Compound, Space group, Case, experiment, Method, Remark, V/N [Å³ per atom]
Co3CuAl4, P2/m, -, -, DFT (r2SCAN), -, 11.8
Ba2ZrGeO6, P4/mmm, -, -, hybrid DFT (HSE06), -, 13.2
C3H2F6O4S2, P2_1, at 4 GPa, "C3H2F6O4S2 (P21) at ambient pressure: volume = 13.13 Å³/atom (294 K, diffraction)", MACE-MPA-0+D3(BJ) (machine-learned potential), doubtful: it relaxed to a cell whose proportions differ from the given one's by over 8%, 10.9
ordered Cs0.5K0.5TiO6I, C2, under biaxial strain of +2.4% in the (001) plane, -, hybrid DFT (HSE06), -, 16.9
CaCu4P2, Cmmm, -, -, DFT-PBEsol, -, 14.0
Nb5CN4, R-3m, at 1.5 GPa, -, PET-OMat-S (machine-learned potential), -, 11.1
Zn3As2, P-3m1, -, Zn3As2 (Pn-3m): volume = 19.61 Å³/atom (diffraction), DFT-PBEsol, -, 17.9
Cd2HgZn2Te5, R3m, R3m order with 30% unlike pairs, -, Stillinger-Weber (force field), -, 31.5
MoReTe4, P-6m2, at 2 GPa, -, rev-vdW-DF2, -, 24.3
Ca2CdO3, Immm, -, -, MACE-MPA-0 (machine-learned potential), -, 13.9
Nb8Re, I4/mmm, at 8 GPa, -, DFT (r2SCAN), -, 16.9
CsCa2BiO5, Immm, -, -, MACE-MPA-0 (machine-learned potential), -, 16.8